Simulation summary

We ran EAM (force field) on Ni6 Pd1 Pt1 in P4/mmm (remark: without LO-TO splitting) and found that its maximum zone-center phonon frequency (no LO-TO splitting) is 285 1/cm. We ran SevenNet-l3i5 (machine-learned potential) on Co4 Ni1 Si10 in I4/mmm and found that its mean atomic volume is 12.9 Å3/atom. We ran GGA-PBE on Ga1 In1 P1 Sb1 in R3m (remark: doubtful: it includes the strain energy of another functional's geometry) and found that its formation enthalpy is -0.10 eV atom⁻¹. When Nb1 O6 Pb2 Ti1 in P4/mmm (+3% strain applied along the [110] axis) is calculated with GGA-PBE, the electronic density of states near the Fermi level (within about 0.2 eV) is 0.257 states/eV per atom, the largest on-site spin moment is 0.000 μ_B, the strain energy per atom is 5.914 meV per atom and the uniaxial stress σ (positive in tension) is 5.163 GPa. When Cr1 N2 Nb1 in P-6m2 is calculated with GGA-PBE, the mean atomic volume is 9.7 Å3/atom. We ran GGA-PBEsol on Nb2CrSe4 in C2/m (+1% uniaxial strain along [100]) (remark: doubtful) and found that its a-axis lattice constant is 13.45 Å, its cell length b is 3.333 Å, its lattice constant c is 6.226 Å, its mass density is 7.292 g cm⁻³, its mean NN distance is 2.480 Å and its min. Nb–1NN distance is 2.558 Å. As measured, Nb2CrSe4 (C2/m) has a = 14.03, b = 3.481, c = 6.28 Å (diffraction, on the paper's own axes). When Al2 Ga1 In1 O6 in R3 (under biaxial strain of -1.6% in the (0001) plane) is calculated with GGA-PBE, the mean atomic volume is 9.9 Å3/atom. When Al5 Co1 Cu1 in Cm (under biaxial strain of -0.5% in the (010) plane) is calculated with PET-OMat-S (machine-learned potential), the strain energy per atom is 0.339 meV per atom and the mean in-plane stress (negative in compression) is -0.735 GPa.